Calculated properties

Compound  Space group  Functional  Remark  Result  experiment
Cl₄Zr  P2/c  vdW-DF3-opt2  -  lattice parameter along the a axis 6.271 Å; b lattice parameter 7.322 Å; lattice constant c 6.188 Å; interaxial angle β 109.01 °  a = 6.361, b = 7.407, c = 6.256 Å (X-ray diffraction, on the paper's own axes)
SrHfO3  Pnma  B3LYP  -  lattice parameter along the a axis 5.850 Å; b lattice parameter 8.226 Å; lattice constant c 5.808 Å  a = 4.069 Å (perovskite, pseudocubic one-formula cell, on the paper's own axes)
CeK₂O₈P₂  I4₁/amd  revPBE  -  lattice parameter along the a axis 6.983 Å; lattice constant c 18.103 Å  a = 7.032, c = 16.68 Å (diffraction)
In₂Te₃  Imm2  vdW-DF3-opt2  -  lattice parameter along the a axis 4.391 Å; b lattice parameter 13.163 Å; lattice constant c 6.206 Å  -
brucite Mg(OH)2  P-3m1  RPBE  it relaxed far from the starting structure  lattice parameter along the a axis 3.235 Å; lattice constant c 5.984 Å  a = 3.147, c = 4.769 Å (brucite, 299 K, X-ray diffraction)
beta-Ag₂MoO₄  -  r²SCAN+rVV10  -  lattice parameter along the a axis 9.241 Å  a = 9.26 Å (spinel)
Ca₂O₇Ta₂  C2  r²SCAN+rVV10  -  lattice parameter along the a axis 12.683 Å; b lattice parameter 7.356 Å; lattice constant c 42.363 Å; interaxial angle β 95.69 °  -
C15 Cr₂Zr  -  vdW-DF-cx  -  lattice parameter along the a axis 7.060 Å  a = 7.207 Å (C15 Cu2Mg type, high-temperature phase)